SrLiBO3 [P21/c], single point on the r2SCAN geometry by G0W0 and the Bethe-Salpeter equation, for the lowest exciton, which may be dark or indirect (remark: estimated for the indirect exciton, with the direct one at 6.84 eV) -> theoretical optical band gap 6.57 eV; vs expt.: SrLiBO3 (P21/c): optical gap 5.81 eV (powder, Gd-doped phosphor study, sol-gel, diffuse reflectance)
GdLiF4 [I41/a], single point on the r2SCAN geometry by r2SCAN with independent particles and r2SCAN's gap, where absorption reaches 1 per μm -> theoretical optical band gap 6.61 eV
fluorite-type SrCl2 [Fm-3m], structure from r2SCAN with the rVV10 vdW correction by r2SCAN+rVV10 with independent particles and HSE06's gap, where absorption reaches 1 per μm (remark: by direct transitions alone, 0.50 eV above the indirect gap) -> theoretical optical band gap 7.17 eV; vs expt.: band gap 7.5 eV (Cl K and L2)
zincblende AlSb, structure from r2SCAN with the rVV10 vdW correction by r2SCAN with spin-orbit coupling, by independent particles and with the shift to HSE06's gap, where absorption reaches 1 per μm (remark: by direct transitions alone, 0.68 eV above the indirect gap) -> theoretical optical band gap 2.23 eV; vs expt.: band gap 1.62 eV (zincblende)
Tl6SI4 [P4/mnc], structure from r2SCAN with the rVV10 vdW correction by G0W0 and the Wannier-Mott model, for the lowest exciton, which may be dark or indirect (remark: with the binding by the Wannier–Mott model) -> theoretical optical band gap 2.56 eV; vs expt.: band gap 2.1 eV
defect chalcopyrite In2HgSe4, structure from r2SCAN with the rVV10 vdW correction by G0W0 and the Wannier-Mott model, for the lowest exciton, which may be dark or indirect (remark: with the binding by the Wannier–Mott model) -> theoretical optical band gap 1.62 eV; vs expt.: band gap 1.45 eV
marcasite-type OsSb2, single point on the r2SCAN geometry by G0W0 and the Wannier-Mott model, for the lowest exciton, which may be dark or indirect (remark: estimated for the indirect exciton, with the direct one at 1.07 eV, and with the binding by the Wannier–Mott model) -> theoretical optical band gap 0.70 eV; vs expt.: band gap 0.2 eV
chalcopyrite LiInTe2 [I-42d], on the r2SCAN+rVV10 structure by G0W0 and the Wannier-Mott model, for the lowest exciton, which may be dark or indirect (remark: with the binding by the Wannier–Mott model) -> theoretical optical band gap 2.69 eV; vs expt.: band gap 1.5 eV (tetragonal, direct)